AlZn₂Pt₅ (Pbam, #55), Ag incorporated on the Pt sublattice (Ag_Pt) (next to 1 Al, 7 Pt and 4 Zn), on 1 of 20 sublattice sites
functional: r2SCAN
substitutional energy: 0.6 eV

Bi₂ZnBa₂ (Ibam, #72)
functional: PBEsol
V/N: 36 Å³ per atom
experiment: volume = 36.96 Å³/atom (200 K, diffraction)